Simulation summary

Ga$_2$In$_4$N$_3$As$_3$ [P3m1, trigonal] by TM (remark: doubtful: it includes the strain energy of another functional's geometry) => ΔH$_f$ 0.10 eV/atom
Sc9Al3O2 [P-3m1] by MACE-MPA-0 (machine-learned potential) => ΔH$_f$ -1.14 eV/atom
Au$_4$Cd$_3$Sr [P3m1, trigonal] by LAK (remark: doubtful: it includes the strain energy of another functional's geometry) => ΔH$_f$ -0.32 eV/atom
AgRhSi2 [P21/m] by HSE06 hybrid DFT (remark: doubtful) => ΔH$_f$ -0.33 eV/atom
Cu$_3$SrBa$_2$As$_3$ [R32, rhombohedral], R32 order with 42% unlike pairs by HSE06 hybrid DFT (remark: doubtful: it includes the strain energy of another functional's geometry) => ΔH$_f$ -0.91 eV/atom
Heusler TiCo2Al [Fm-3m] by r2SCAN meta-GGA => ΔH$_f$ -0.61 eV/atom; vs measured: formation enthalpy = -220 kJ/mol (powder, 298 K, high-temperature direct synthesis calorimetry)
GaPt$_2$Cr [P4/mmm, tetragonal] by HSE06 hybrid DFT => ΔH$_f$ -0.68 eV/atom
Sr2Ni3 [P-3m1] by HSE06 hybrid DFT => ΔH$_f$ 0.00 eV/atom